First-principles data

Compound; Symmetry; System; Functional; Remark; Result; experiment
Ca2CuO4; I4/mmm; -; GGA-PBEsol; -; volume 11.5 Å³/atom; -
Nb2Mo3; R-3m; -; r²SCAN; without LO-TO splitting; top optical phonon 245 cm-1; -
Ga4P3As; R-3m; in the unit cell of In4P3As; HSE; -; density of states within about 0.2 eV of the Fermi level 0.422 states/eV per atom; -
TiPH; F-43m; -; r²SCAN; -; "density 3.120 g/cm³; mean distance to the nearest neighbour 2.399 Å; lattice constant a 5.539 Å; mean distance from the P site to its 4 nearest neighbours 2.399 Å"; -
MoPt3; P63/mmc; -; r²SCAN; -; volume 15.2 Å³/atom; -
vacancy-ordered double perovskite Cs2PtBr6; Fm-3m; -; GGA-PBEsol; -; computed smallest direct gap 1.282 eV; optical gap 1.88 eV (powder)
CoNi2Ga3; P4/mmm; under 8 GPa; DFT-LDA; -; volume 11.0 Å³/atom; -
Zr2TiSSe5; Cm; under 2 GPa; BEEF-vdW; -; volume 23.6 Å³/atom; -
TlVOBr3Cl; P1; -; TM; doubtful: it includes the strain energy of another functional's geometry; energy of formation -1.29 eV/atom; -
wolframite-type MgWO4; P2/c; -; GGA-PBEsol; without LO-TO splitting; top optical phonon 902 cm-1; highest zone-centre phonon 917 cm⁻¹ (Raman spectroscopy)
SrHSI; P63mc; -; HLE16; -; computed smallest direct gap 5.325 eV; -
LaYHgZn; F-43m; -; AM05; -; computed band gap 0.00 eV; -
Cu2MnTiS2Se2; Fmm2; -; MS0; "not the ground state; doubtful: it includes the strain energy of another functional's geometry"; energy of formation -0.69 eV/atom; -
Sr4SiGeO8; F222; -; B3LYP; -; lowest optical phonon at the zone centre (negative if imaginary) 74.79 cm⁻¹; -
Ge3Si5; R3m; ε_[0001] = +1.6%, uniaxial; Tersoff (force field); without LO-TO splitting; top optical phonon 508 cm-1; -
K2TaNbO6; R3m; -; PET-OMAD-S (machine-learned potential); -; "shear modulus (Hill average) 54.27 GPa; Young's modulus (Hill average) 144.2 GPa; elastic constant C11 247.8 GPa; elastic constant C12 103.5 GPa; elastic constant C13 78.09 GPa; elastic constant C33 247.5 GPa"; -